Calculated properties

PbMg4SeTe4 (space group I4/mmm, no. 139) by r²SCAN → hole mass (harmonic mean over directions) 0.321 m_e
NbAl (space group P213), on the lattice of NbSn by r²SCAN → density of states within about 0.2 eV of the Fermi level 0.949 states/eV per atom
InGa3Sb4Se4 (space group Cm, no. 8) by rVV10 → theoretical band gap 0.5 eV
NiCu3Ga2 (space group P-3m1, no. 164) by r²SCAN → theoretical band gap 0.0 eV
ZrTi2S2Se4 (space group P3m1, no. 156), keeping the ZrSn2S2Se4 lattice by r2SCAN+D3(BJ) → mean distance to the nearest neighbour 2.584 Å, mean distance from the Ti site to its 6 nearest neighbours 2.581 Å
CaMg2VO4 (space group Cmmm, no. 65) by PBEsol (remark: not the ground state) → density of states within about 0.4 eV of the Fermi level 0.167 states/eV per atom, spin polarisation near the Fermi level 56.39 %, shear modulus (Hill average) 97.48 GPa, Young's modulus (Hill average) 239.1 GPa, highest zone-centre vibration of the computed cell 540.1 cm⁻¹, largest spin moment on one atom 2.131 μB
Ir5Ni (space group P4/mmm, no. 123), -1% (110) biaxial strain by PBEsol → density of states within about 0.2 eV of the Fermi level 1.024 states/eV per atom, energy relative to the unstrained cell 5.176 meV/atom, mean in-plane stress, positive in tension -6.351 GPa
ordered Ga0.25Al0.75N (space group P-43m, no. 215), +1.5% (001) biaxial strain by PBEsol → volume 11 Å³ per atom
MgVO3 (space group Cmcm, no. 63), +0.8% (100) biaxial strain by revTPSS → theoretical band gap 1.5 eV
WVSiGe3 (space group Amm2) by optB86b-vdW → density of states within about 0.2 eV of the Fermi level 0.383 states/eV per atom
Mn2FeGa (space group P4/mmm, no. 123) by PBEsol+DMFT → largest lasting moment of a d shell in the paramagnet 2.074 μB, largest instantaneous moment of a d shell 2.733 μB
ordered Sn0.75Si0.25 (space group P-4m2, no. 115) by LAK → energy of mixing from Si and Sn in the Fd-3m structure 143.6 meV/atom
LiO (space group C2/m, no. 12), [010] axis strained uniaxially by -1.2% by HSE06+BSE → binding energy of the lowest direct exciton 2.795 eV, energy of the lowest bright exciton 4.232 eV
V2B3 (space group Cmcm, no. 63), -1% (001) biaxial strain by r²SCAN → volume 8 Å³ per atom; vs experiment: unstrained V2B3 (Cmcm): volume 8.41 Å³/atom (diffraction)
Al4SiC4 (space group P6_3mc, no. 186), [11-20] axis strained uniaxially by +0.75% by LDA → theoretical smallest direct gap 1.841 eV; vs experiment: unstrained Al4SiC4 (hexagonal wurtzite-type Al4SiC4, P63mc): smallest direct gap 3.2 eV (phase modulated spectroscopic ellipsometry)
TiRhCu (space group I4mm, no. 107) by r²SCAN → density 8.627 g/cm³, mean distance to the nearest neighbour 2.603 Å, lattice constant a 3.158 Å, lattice constant c 8.271 Å, mean distance from the Rh site to its 10 nearest neighbours 2.650 Å
K2ThSnSe2S2 (space group P2/m, no. 10) by r2SCAN+D3(BJ)-ATM (remark: doubtful: it includes the strain energy of another functional's geometry) → formation energy -1.6 eV per atom
Ca2SbI (space group R-3m, no. 166) by PET-OMAD-S (machine-learned potential) → volume 33 Å³ per atom
CaBaTi2O6 (space group Amm2, no. 38) by WC → theoretical smallest direct gap 2.512 eV
Ta2MoSi (space group P42/mmc) by r²SCAN → phonon-limited resistivity at 300 K 50 μΩ cm
BeCd2S2Se (space group Imm2) by PBEsol (remark: doubtful) → static dielectric constant 10
MgCdZn2O4 (space group R3m) by SevenNet-l3i5 (machine-learned potential) → bulk modulus 116 GPa
AlB3N4 (space group P-4m2, no. 115), under biaxial strain of +3.6% in the (001) plane, other dimensions fixed by HSE06 → theoretical band gap 4.6 eV
ordered Ga0.2Al0.8P (space group I-4, no. 82) by GFN1-xTB (tight binding) → volume 22 Å³ per atom